Calculated properties

MgSnN2 (magnesium tin nitride) (No. 156) by vdW-DF-C09 (remark: without LO-TO splitting) → highest zone-center phonon 639 cm⁻¹
Pb4S3Se (R-3m), -0.8% uniaxial strain along [0001] by LDA (remark: without LO-TO splitting) → highest zone-center phonon 234 cm⁻¹
Pt2NCl (No. 115) by LAK (remark: without LO-TO splitting) → highest zone-center phonon 703 cm⁻¹
cubic silver(I) oxide (No. 224), +2.4% [001]/[110] shear strain by MACE-MPA-0+D3(BJ) (machine-learned potential) (remark: without LO-TO splitting) → highest zone-center phonon 523 cm⁻¹; vs measured: unstrained Ag2O (Pn-3m): highest zone-centre phonon = 540 cm⁻¹ (powder, 300 K, far-infrared absorption)